Within DFT (r2SCAN), TaGe (space group P213) is found to have a bulk modulus B_0 of 188 GPa.

Within hybrid DFT (HSE06), cubic Ca3SbP (space group Pm-3m, No. 221) is found to have a theoretical E_g (direct) of 1.22 eV.

Nb4CrSi3 (space group I4/mcm) was studied in DFT (PBEsol), where its volume equals 15 Å3/atom.

Within DFT (r2SCAN), orthorhombic BiCaBaSbO6 (space group P222, No. 16) is found to have a net magnetization of 0.0 Bohr magnetons per atom.

Within DFT (r2SCAN), tetragonal MnLaB (space group P4/nmm, No. 129) (remark: the magnetic order is undecided) is found to have a maximum local magnetic moment of 2.21 Bohr magnetons, a magnetisation μ_0M of 0.00 T, an abs((N_↑ − N_↓)/(N_↑ + N_↓)) at E_F of 0.00 % and an E(lowest non-FM order) − E(FM) of -1 meV per magnetic atom.

trigonal U2N3 (space group P-3m1, No. 164) was studied in DFT (r2SCAN), where its modulus of rigidity equals 98 GPa and its Young's modulus equals 253 GPa.

Within the RPA on formation and cohesion (on r²SCAN's orbitals), hexagonal AlSc3C2 (space group P6_3/mmc, No. 194) is found to have a RPA atomization energy per atom of 5.34 eV/atom and a RPA formation energy of -0.47 eV/atom.

chalcopyrite ZnSiAs2 was studied in hybrid DFT (HSE06), where its theoretical bandgap energy equals 1.7 eV. In the lab, it shows a band gap of 1.7 eV.

monoclinic Sn4Ni3 (space group C2/m, No. 12) was studied in DFT (PBEsol), where its modulus of rigidity equals 55 GPa and its Young's modulus equals 143 GPa. In the lab, it shows a shear modulus of 50 GPa (293 K, from Young's modulus and Poisson's ratio measured in compression) and a Young's modulus of 133.3 GPa (298 K).

Within DFT (r2SCAN), tetragonal SrLi2SiS4 (space group I-42m, No. 121) is found to have a volume of 20 Å3/atom.

Within PBEsol+DMFT at 600 K, Ga4VO8 (space group C2/m) is found to have a DMFT magnetic-ion character of the band-edge states (lesser of the two edge values, 0 if there is no gap or a broad band defines it) of 84 %.

Within hybrid DFT (HSE06), rhombohedral K3B6O10Br (space group R3m, No. 160) is found to have a theoretical E_g (direct) of 6.70 eV.